crystal	space group	case	expt.	method	remark	result
GeSb2SeTe3	R3m, rhombohedral	neutral antimony vacancy (site 1 of 2), 28-atom host supercell, chemical potentials taken from the elemental phases	-	rev-vdW-DF2	-	E_f 1.49 eV
BiSbSe3	R3m, rhombohedral	lead dopant on an antimony site, sublattice concentration 1/7	-	DFT-LDA	doubtful: it includes the strain energy of another functional's geometry	ΔE_sub -0.08 eV
Ge2SiC	R3m, rhombohedral	gallium dopant on a silicon site, sublattice concentration 1/7	-	r²SCAN	-	density of electronic states g(E) within roughly 0.4 eV on either side of the Fermi level 0.135 states/eV per atom
Bi2O2S (bismuth oxysulfide)	I4/mmm, tetragonal	-	-	r2SCAN+D3(BJ)	-	theoretical E_g 1.16 eV
InAlSb2	P-4m2	-	-	GGA-PBEsol	-	theoretical E_g 0.48 eV
Sr4HfTiZr2O12	P4/m	-	-	B3LYP	-	theoretical E_g 4.55 eV
Ta3V	P2/m	neutral Ta vacancy (14-fold site), under -0.8% of biaxial strain in the (001) plane ({211} on the underlying cubic axes), 32-atom cell, Ta-rich	-	r2SCAN+SOC	doubtful: it includes the strain energy of another functional's geometry	E_f 2.36 eV
WRuN2(11-20)	P3m1, trigonal	5.6 Å thick	-	DFT-LDA	-	nearest-neighbor distance averaged over all atoms 1.954 Å; geometric slab thickness excluding atomic radii 4.305 Å; minimum distance between any two atoms 1.912 Å
Cu3InO2(0001)	R-3m, rhombohedral	13.0 Å thick	-	MACE-MPA-0 (machine-learned potential)	-	surface formation energy 0.06 J m-2
L12-ordered Pd3Co(1 1 1)	-	6.7 Å thick	-	LDA (VWN)	-	density of electronic states g(E) within roughly 0.2 eV on either side of the Fermi level 1.631 states/eV per atom; spin polarization P close to the Fermi level -70.47 %; maximum local spin moment 2.157 Bohr magnetons
Al2O3	R3m	(11-20) surface, 6.1 Å film	Al2O3 (phase not stated): electron affinity = 1.92 eV	HSE06@PBE	-	E_vac − E_CBM 2.39 eV
Si6C5Ge	Pmm2, orthorhombic	gallium dopant on a silicon site (site 2 of 4), x_Ga = 16.7%	-	GGA-PBEsol	-	density of electronic states g(E) within roughly 0.4 eV on either side of the Fermi level 0.207 states/eV per atom
Ti (titanium)	P6/mmm, hexagonal	(10-10) slab, 10.6 Å thick	Ti (P63/mmc): mean surface energy = 1.7 J/m²	MEAM (force field)	-	surface formation energy 2.77 J m-2
hcp silver(0001)	P63/mmc, hexagonal	9.6 Å thick	-	GGA-PBE	-	nearest-neighbor distance averaged over all atoms 2.916 Å; geometric slab thickness excluding atomic radii 7.120 Å; minimum distance between any two atoms 2.909 Å
TiNbO4	-	(100) film, about 13 Å thick ({110} on the underlying tetragonal axes), with S for the outermost O	-	r²SCAN	doubtful	workfunction 5.43 eV
C15 Ru2La	-	neutral ruthenium on the lanthanum site, 24 atoms/cell	-	r2SCAN+rVV10	-	density of electronic states g(E) within roughly 0.4 eV on either side of the Fermi level 1.317 states/eV per atom
Ni3Pd2Pt2IrSi4	Pm, monoclinic	-	-	r²SCAN	doubtful: it includes the strain energy of another functional's geometry	mixing energy relative to Pt3Pd2Ni3Si4 and Ir3Pd2Ni3Si4 in the Pm structure -11.05 meV per atom
ordered AgIn0.5Ga0.5Se2	I-4, tetragonal	-	AgIn0.5Ga0.5Se2 (alloy, I-42d): band gap = 1.4 eV (optical transmission edge)	HSE06@PBE	-	theoretical lowest direct band-gap energy E_dir 1.082 eV
CrOCl (chromium(III) oxychloride)	Pmmn, orthorhombic	-	-	GGA-PBE	-	conduction-band effective mass 1.37 m_e
matlockite-type BaFI(1 0 0)	-	6.9 Å thick	-	GGA-PBE	-	surface formation energy 0.39 J m-2
ordered Ga0.75Al0.25N(11-20)	P3m1, trigonal	6.4 Å thick	-	GGA-PBEsol	-	E_vac − E_CBM 3.87 eV
ordered In0.5Ga0.5AlO3	R3, rhombohedral	neutral aluminum on the indium site, 40-atom host supercell, chemical potentials taken from the elemental phases	-	GGA-PBE	doubtful: it includes the strain energy of another functional's geometry	E_f -3.81 eV
rutile titanium dioxide(0 0 1)	-	14.6 Å thick	TiO2 (rutile, P42/mnm): electron affinity = 4 eV	DFT-LDA	-	E_vac − E_CBM 4.10 eV
ordered Ge0.25Si0.75	Pmn21, orthorhombic	neutral silicon interstitial, +1.5% biaxial (001) strain, 32-atom supercell, Si-rich conditions	-	GGA-PBEsol	-	E_f 3.20 eV